Simulation summary

CuO2F6 (P-1), 1 GPa by PBEsol+SOC → largest spin moment on one atom 0.366 μB, largest orbital moment on one atom, in size 0.005 μB
CuGdOSe (P4/nmm) by DFT-PBEsol → largest spin moment on one atom 6.830 μB
Fe2KIO6 (R3) by DFT-PBEsol → largest spin moment on one atom 3.505 μB
MoCs2OF5 (I4mm), (001) in-plane biaxial strain of -3.6%, no out-of-plane cell relaxation by hybrid DFT (HSE06) → largest spin moment on one atom 0.532 μB, energy relative to the unstrained cell 6.089 meV/atom, mean in-plane stress, positive in tension -1.340 GPa
wolframite-type WNiO4 by hybrid DFT (HSE06) (remark: not the ground state) → largest spin moment on one atom 1.757 μB; vs expt.: ordered moment = 2.25 μB (for Ni, by neutron diffraction, on a single crystal)
1T-VTe2 (P-3m1), [1-100]–[11-20] shear strain: +6.75% by HSE12s → largest spin moment on one atom 1.985 μB
RuPbTeO6 (P312) by r²SCAN+SOC → largest spin moment on one atom 1.490 μB, largest orbital moment on one atom, in size 0.032 μB
ZnMnSr2O2S2 (Cm) by LDA+U → largest spin moment on one atom 4.442 μB
PtVHfS6 (P3m1) by DFT (LDA) → largest spin moment on one atom 1.060 μB
CaOsRuO6 (P312), on the lattice of SrOsRuO6 by LAK → largest spin moment on one atom 0.000 μB
MoGaO3 (P21/m) by PBEsol+SOC (remark: not the ground state) → largest spin moment on one atom 2.445 μB, largest orbital moment on one atom, in size 0.074 μB
SrPbFeTaO6 (F-43m) by OFR2 (remark: not the ground state) → largest spin moment on one atom 4.018 μB
SnIrNiTi (I-4m2), with the lattice vectors of TiIrRhSn by LDA+SOC → largest spin moment on one atom 0.377 μB, largest orbital moment on one atom, in size 0.035 μB
RuMn2C6As6 (P-31m) by hybrid DFT (HSE06) → largest spin moment on one atom 4.548 μB
Al2MnTe4 (I-42m), [001]–[110] shear strain: +3.38% by r²SCAN+rVV10 → largest spin moment on one atom 4.465 μB, energy relative to the unstrained cell 2.278 meV/atom, shear stress 0.692 GPa
RuCs2Br6 (Fm-3m) by DFT (r2SCAN) → largest spin moment on one atom 1.469 μB
FeC2N2Se2 (C2/m) by DFT (r2SCAN) (remark: not the ground state) → largest spin moment on one atom 3.366 μB
Cu2SnSiO6 (Pmm2), on the lattice of Cu2SnGeO6 by LDA+U → largest spin moment on one atom 0.661 μB
RuTiSr2O6 (I4/m), 10 GPa by hybrid DFT (HSE06) → largest spin moment on one atom 1.481 μB
FeAsO4 (I41md) by HISS (remark: doubtful: the run may have ended in a false, metastable or unconverged electronic or spin state) → largest spin moment on one atom 0.916 μB; vs expt.: FeAsO4 (P21/c): ordered moment = 4.01 μB (for Fe, 4.2 K, time-of-flight neutron powder diffraction)
CuZnCa4O6 (C2/m) by PBEsol+SOC → largest spin moment on one atom 0.479 μB, largest orbital moment on one atom, in size 0.020 μB
VMg3O4 (P2/c) by WC → largest spin moment on one atom 1.970 μB
CuSnO3 (Pnma) by LDA+U → largest spin moment on one atom 0.747 μB
FeCaOTe (P21/m) by BLYP+U → largest spin moment on one atom 3.633 μB
Mn3Cd3Se4Te2 (P3m1) by r²SCAN+rVV10 (remark: not the ground state) → largest spin moment on one atom 4.523 μB
wolframite-type MoNiO4, (010) in-plane biaxial strain of +2%, no out-of-plane cell relaxation by hybrid DFT (HSE06) (remark: not the ground state) → largest spin moment on one atom 1.763 μB, energy relative to the unstrained cell 9.907 meV/atom, mean in-plane stress, positive in tension 7.139 GPa; vs expt.: unstrained MoNiO4 (C2/m): ordered moment = 1.62 μB (for Ni, 1.5 K, neutron powder diffraction)
CdMnIn2F6 (Fm-3m) by DFT-PBEsol (remark: not the ground state) → largest spin moment on one atom 4.260 μB
AlCoIrTa (R3m), (110) biaxial strain, ε = -3% by hybrid DFT (HSE06) → largest spin moment on one atom 1.776 μB
FeAs2O (Pmc21), uniaxial strain ε = -2.4% along [100] by SOGGA → largest spin moment on one atom 3.077 μB
RuLaBa2O6 (R-3), uniaxial strain ε = +1% along [11-20] by WC (remark: not the ground state) → largest spin moment on one atom 1.859 μB; vs expt.: unstrained RuLaBa2O6 (P-1): ordered moment = 1.96 μB (powder, for Ru, neutron diffraction)
full-Heusler TiFe2Ge (Fm-3m), on the lattice of TiFe2Si by DFT (r2SCAN) → largest spin moment on one atom 0.000 μB
RhNiF6 (R-3), with the lattice vectors of ZnRhF6 by r²SCAN+rVV10 → largest spin moment on one atom 1.804 μB